Computed values

* Ta6FeAlGa (P-6), under uniaxial strain of +1% in the [0001] direction: r²SCAN average volume per atom 16.6 A^3/atom
* CdTiN2 (I-42d): LDA average volume per atom 13.4 A^3/atom
* 9R-BaRuO3 (R-3m), under uniaxial strain of +1.5% in the [1-100] direction: PBEsol average volume per atom 13.5 A^3/atom; vs measured: unstrained BaRuO3 (R-3m): volume 13.78 Å³/atom (diffraction)
* SiF4 (C2/c): LDA average volume per atom 10.7 A^3/atom; vs measured: SiF4 (I-43m): volume 15.83 Å³/atom (diffraction)
* Sc5Co4In (P4/mmm): HSE03 (remark: doubtful) average volume per atom 17.8 A^3/atom
* Ge4SSe3 (Pm): rev-vdW-DF2 average volume per atom 22.9 A^3/atom
* HfFeBC (P4/nmm), biaxial ε∥ = +1.5%, (001) plane: PET-OMat-S (machine-learned potential) (remark: not the ground state) average volume per atom 10.8 A^3/atom
* LiS8 (Cm), under an applied pressure of 1.5 GPa: PBEsol average volume per atom 19.5 A^3/atom
* PbZnSSe (R-3m): PBEsol average volume per atom 21.6 A^3/atom
* Mg4BC (P-3m1), P-3m1 configuration, 100% heteroatomic pairs: PET-OMat-S (machine-learned potential) average volume per atom 14.9 A^3/atom
* ordered WSe1.25Te0.75 (P3m1), biaxial ε∥ = +1%, (0001) plane: r2SCAN+D3(BJ) average volume per atom 22.6 A^3/atom
* LaGaWO6 (P312): PBEsol average volume per atom 13.2 A^3/atom
* Cd7SSe4Te2 (R-3m): PBEsol average volume per atom 23.3 A^3/atom
* Ti2FeRuCo2Al2 (P-4m2): SevenNet-l3i5 (machine-learned potential) average volume per atom 12.9 A^3/atom
* Ba6MgPbO2 (Fm-3m): r²SCAN average volume per atom 33.9 A^3/atom
* BaHfAsPO8 (Cm), biaxial ε∥ = +0.8%, (100) plane: r²SCAN average volume per atom 15.4 A^3/atom